Simulation summary

When CsCuSe (Cmcm) (uniaxial strain ∥ [100]: +1.2%) is calculated with r2SCAN (remark: without LO-TO splitting), the top zone-centre optical mode is 332 cm^-1.

When scheelite-type yttrium orthovanadate (-3% (100) biaxial strain) is calculated with PBEsol (remark: without LO-TO splitting), the top zone-centre optical mode is 859 cm^-1. In experiments on unstrained YVO4 (I41/a), the highest zone-centre phonon is 829.4 cm⁻¹ (Raman scattering).

We ran r2SCAN on Li3CeBi2 (P-3m1) (-0.75% (10-10) biaxial strain) (remark: without LO-TO splitting) and found that its top zone-centre optical mode is 357 cm^-1.

When As2Te3 (Pnma) is calculated with rVV10 (remark: without LO-TO splitting), the top zone-centre optical mode is 195 cm^-1. Experimentally, As2Te3 (alpha, monoclinic, C2/m) has a highest zone-centre phonon of 200 cm⁻¹ (powder, 300 K, Raman spectroscopy).

When Cu3AsS4 (P-43m) (+1.6% (001) biaxial strain) is calculated with r2SCAN (remark: without LO-TO splitting), the top zone-centre optical mode is 320 cm^-1.

When ordered In0.25Ga0.75As (Pmm2) (+1% (010) biaxial strain) is calculated with r2SCAN (remark: without LO-TO splitting), the top zone-centre optical mode is 260 cm^-1.

We ran PBEsol on La2ZnO4 (I4/mmm) (remark: without LO-TO splitting) and found that its top zone-centre optical mode is 478 cm^-1.

When Hf2Mn (I4/mmm) is calculated with HSE06 (remark: without LO-TO splitting), the top zone-centre optical mode is 225 cm^-1.